Computed values

| Formula | Space group | expt. | Method | Remark | Result |
|---|---|---|---|---|---|
| orthorhombic Rb$_{3}$NbTe$_{2}$Se$_{2}$(1 1 1) slab | #42 | - | r2SCAN+rVV10 | may be polar | surface energy γ 0.28 J/m2 |
| spiroffite-type Co$_{2}$Te$_{3}$O$_{8}$ | - | bulk modulus 40 GPa (powder, synchrotron X-ray diffraction in neon) | DFT (PBEsol) | - | bulk modulus 54 GPa |